DFT (r2SCAN) predicts that HfNb2C2 (C2/c) has a V/N of 13.7 Å³ per atom.

r2SCAN+rVV10 gives VRe2O9 (P4/ncc) a V/N of 13.0 Å³ per atom. When VRe2O9 (Cmc21) is measured, the volume is 15.43 Å³/atom (293 K, diffraction).